DFT results

crystal  space group  case  measured  theory  remark  top optical phonon [cm-1]
CsHS  No. 11  -  -  r2SCAN+D4  without LO-TO splitting  2661
Heusler Co2GeMn  -  -4.5% (001) biaxial strain  -  HSE  without LO-TO splitting  300
ordered In0.8Ga0.2P0.4Sb0.6  No. 160  -  -  r²SCAN  without LO-TO splitting  336
C49 Si2Ti  -  +1% (100) biaxial strain  -  SevenNet-0 (machine-learned potential)  without LO-TO splitting  337
Fe3Cu4Ga  P4/mmm  -  -  SevenNet-0 (machine-learned potential)  without LO-TO splitting  263
PdAs2  C2/c  -  -  GGA-PBEsol  without LO-TO splitting  268
CuIn2SbSe2  No. 119  -  -  GGA-PBEsol  without LO-TO splitting  199
Cu3Au-type Pt3V  -  -  -  GGA-PBEsol  without LO-TO splitting  186
O2S  No. 1  at 1 GPa  O2S (Aea2) at ambient pressure: highest zone-centre phonon = 1322 cm⁻¹ (infrared absorption)  rVV10  without LO-TO splitting  1211
ordered InAs0.6Sb0.4  No. 119  -  -  r²SCAN  without LO-TO splitting  212
InGa3AsBi3  Amm2  +1% biaxial strain in the (001) plane  -  GGA-PBEsol  without LO-TO splitting  210
In2Al2PSbAs2  Pm  -  -  GGA-PBEsol  without LO-TO splitting  383
La6MnN2Zn  No. 139  ε_biax = +2.4% in the (110) plane, all other strains zero  -  MACE-MPA-0 (machine-learned potential)  without LO-TO splitting  251
B4N2AsP  Pm  at 4.5 GPa  -  GGA-PBEsol  without LO-TO splitting  1033
In2La2O2SSe3  No. 26  -  -  HSE  without LO-TO splitting  564
rhombohedral BiFeO3  R3c  -  highest zone-centre phonon = 598.84 cm⁻¹ (R3c, E mode, highest Raman-active mode)  GGA-PBEsol  without LO-TO splitting  562
La2Ge2Se  R-3m  at 6 GPa  -  HSE  without LO-TO splitting  214
Al2AuZr  No. 123  -  -  HSE  without LO-TO splitting  324
GaSe2Y3  No. 71  +1% (001) biaxial strain  -  r²SCAN  without LO-TO splitting  205
AlNi3  No. 225  -  -  EAM (force field)  without LO-TO splitting  353
Nb2Si2Ti  No. 127  -  -  GGA-PBEsol  without LO-TO splitting  487
H3Li3N2  No. 6  -  -  N12  without LO-TO splitting  3485
Sr2Ca2Cd2P2BiSb  Cm  -  -  r²SCAN  without LO-TO splitting  258
calcite-type CMgO3  -  [1-100] axis strained uniaxially by -4.5%  unstrained CMgO3 (R-3c): highest zone-centre phonon = 1446 cm⁻¹ (single crystal, Raman)  GGA-PBEsol  without LO-TO splitting  1469